First-principles data

* Na<sub>6</sub>HSe<sub>2</sub>F (space group Fm-3m): HSE06 calculated bandgap 4.16 eV
* BaPO3 (space group P321): r2SCAN ρ<sub>calc</sub> 4.12 g/cc, formation energy with respect to competing phases 36 meV atom⁻¹, cohesive energy (E<sub>coh</sub>) 5.72 eV atom⁻¹
* CaBeI<sub>4</sub> (space group I4<sub>1</sub>/a): r2SCAN+rVV10 V/N 33.3 Å^3/atom
* Mg<sub>4</sub>Te<sub>3</sub>S (space group Pmm2): r2SCAN+rVV10 calculated bandgap 2.32 eV
* HfGeTe2Se (space group P21/m), gap: G0W0, wavelength: 1064, thickness: 500: r2SCAN+rVV10 calculated Kane energy at the minimum direct band gap 0.10 eV
* HfCl<sub>4</sub> (space group P2/c): r2SCAN+rVV10 lowest optic-mode frequency ω<sub>opt</sub>,min 43 cm^-1, wavenumber of the highest vibrational mode at the Brillouin zone center with TO–LO splitting 399 cm^-1
* NaLi2Au4 (space group I4/mmm): r2SCAN ρ<sub>calc</sub> 10.91 g/cc, cohesive energy (E<sub>coh</sub>) 2.94 eV atom⁻¹, density of states at the Fermi level 0.244 per eV per atom
* LiSrBrCl<sub>2</sub> (space group P6<sub>3</sub>/mmc): r2SCAN magnetic moment 0.00 μ_B/atom
* Rb2SeBr6 (space group Fm-3m): r2SCAN+rVV10 V/N 31.8 Å^3/atom
* Cs2PdBi2 (space group Cmcm): r2SCAN+rVV10 ρ<sub>calc</sub> 6.58 g/cc, formation energy with respect to competing phases -38 meV atom⁻¹, cohesive energy (E<sub>coh</sub>) 2.73 eV atom⁻¹
* Ba<sub>2</sub>ZrS<sub>4</sub> (space group I4/mmm): HSE06 calculated minimum direct band gap 1.53 eV
* CuScS<sub>2</sub> (space group P3m1), temperature: 300: Boltzmann equation in PBEsol average lattice thermal conductivity at 300 K (PBEsol) 5.47 W/m·K
* cubic perovskite CsCaCl<sub>3</sub>: r2SCAN clamped-ion dielectric permittivity ε(∞) 2.66
* rock-salt BaO (space group Fm-3m): an independent-particle absorption spectrum (r2SCAN, shifted to G0W0's gap) double refraction for 285 nm light 0.000, refractive index n (λ = 285 nm) 2.14, calculated optical absorption edge minus bandgap 0.24 eV; vs expt.: refractive index 1.98 (rock-salt, at 589 nm)
* Ba(ClO<sub>2</sub>)<sub>2</sub> (space group Imm2): HSE06, on the structure from r2SCAN ion-clamped dielectric constant from the HSE06 hybrid functional 2.63
* inverse spinel Zn2SnO4 (space group Imma): r2SCAN energy separation between the highest and second-highest valence bands at the VBM k-point 0.31 eV, minimum interband spacing to the next-higher band over near-edge electron states 3.32 eV, minimum splitting between the top two valence bands near the VBM 0.23 eV
* PbBiO<sub>2</sub>I (space group Cmcm): r2SCAN, on the structure from HSE06, of the electrons alone, at long wavelengths index of refraction computed with r²SCAN 2.482, optical birefringence from the r2SCAN functional 0.162
* PtTlPb (space group F-43m): r2SCAN, from the optical spectrum plasma frequency ω<sub>p</sub> of the free electrons 6.35 eV
* Mg6Ta2CdC (space group P-3m1): r2SCAN ρ<sub>calc</sub> 5.44 g/cc, formation energy with respect to competing phases 94 meV atom⁻¹, cohesive energy (E<sub>coh</sub>) 3.63 eV atom⁻¹, density of states at the Fermi level 0.40 per eV per atom
* BaBe2Si2O7 (space group Pmn21): r2SCAN, static, by perturbation theory static powder SHG coefficient 0.48 pm/V, maximum static nonlinear optical coefficient d over all directions for parallel polarisations 0.84 pm/V
* CsSrF3 (space group I4/mcm): r2SCAN+rVV10 ρ<sub>calc</sub> 4.39 g/cc, formation energy with respect to competing phases 20 meV atom⁻¹, cohesive energy (E<sub>coh</sub>) 4.79 eV atom⁻¹
* Na4BaBi2Te (space group P4/mmm): r2SCAN+rVV10 magnetic moment 0.00 μ_B/atom
* antiperovskite La<sub>3</sub>InO: r2SCAN magnetic moment 0.00 μ_B/atom
* Na<sub>2</sub>SnO<sub>2</sub> (space group P2<sub>1</sub>/c): r2SCAN+rVV10 ρ<sub>calc</sub> 4.08 g/cc, formation energy with respect to competing phases 26 meV atom⁻¹, cohesive energy (E<sub>coh</sub>) 3.90 eV atom⁻¹
* KLi2Sb (space group Pmmn): r2SCAN maximum eigenvalue of the hole effective-mass tensor 8.884 m_e, energy separation between the highest and second-highest valence bands at the VBM k-point 0.52 eV, max(m<sub>e</sub>*, m<sub>h</sub>*) over all directions 8.88 m_e
* anticotunnite Cs<sub>2</sub>Se: r2SCAN+rVV10 ρ<sub>calc</sub> 4.47 g/cc, formation energy with respect to competing phases -177 meV atom⁻¹, cohesive energy (E<sub>coh</sub>) 2.74 eV atom⁻¹; vs expt.: Cs2Se (phase not stated): density 4.39 g/cm³ (pycnometric), cohesive energy 2.85 eV per atom (heats of formation)
* TlAsTe<sub>2</sub> (space group R-3m): r2SCAN+rVV10 static dielectric constant κ 435.9
* α-Mg<sub>3</sub>Sb<sub>2</sub>: r2SCAN+rVV10 electron DOS mass 0.68 m_e, m*<sub>e</sub> along the lightest axis 0.22 m_e, effective electron mass m<sub>n</sub>* in the direction of largest mass 0.28 m_e, splitting between the lowest and next conduction bands at the conduction band minimum 4.06 eV, density of states effective mass of holes m<sub>dh</sub> 0.50 m_e, hole effective mass in the lightest direction 0.12 m_e; vs expt.: hole mass 0.57 m_e (hexagonal, density-of-states)
* Pb<sub>2</sub>Bi<sub>2</sub>Te<sub>5</sub> (space group P-3m1): r2SCAN+rVV10 ρ<sub>calc</sub> 7.70 g/cc, formation energy with respect to competing phases 68 meV atom⁻¹, cohesive energy (E<sub>coh</sub>) 2.95 eV atom⁻¹, density of states at the Fermi level 0.07 per eV per atom; vs expt.: Pb2Bi2Te5 (Pb2Bi2Se5 type, P-3m1): density 8.1 g/cm³ (film, from lattice parameters, electron diffraction)
* BaNdO(BO<sub>3</sub>) (space group P-6m2): the Hubbard-I limit (on PBEsol, with multiplets scaled to measurement) f-ion valence in the Hubbard-I approximation 3, Hubbard-I charge-transfer energy Δ<sub>CT</sub> (filled bands → f shell) 5.0 eV
* Cs<sub>2</sub>BrCl<sub>5</sub> (space group P2<sub>1</sub>/m): r2SCAN+rVV10 ρ<sub>calc</sub> 3.25 g/cc, formation energy with respect to competing phases 6 meV atom⁻¹, cohesive energy (E<sub>coh</sub>) 2.53 eV atom⁻¹
* CaSb<sub>3</sub>O<sub>4</sub>Br<sub>3</sub> (space group I4mm): r2SCAN+rVV10 calculated bandgap 1.15 eV